| Formula | Space group | System | Theory | Average volume per atom [Å³ per atom] | measured |
|---|---|---|---|---|---|
| InGa4P3Sb2 | R3m | - | SevenNet-l3i5 (machine-learned potential) | 25.1 | - |
| Pb₂S₄Si | P2₁/m | - | r²SCAN | 25.0 | Pb2S4Si (P21/c): volume 24.43 Å³/atom (diffraction) |
| PtAg3 | Pm-3m | +2% uniaxial strain along [001] | vdW-DF2 | 19.2 | - |
| S₂SnTe₂Ti | P3m1 | - | r²SCAN+D3(BJ) | 25.7 | - |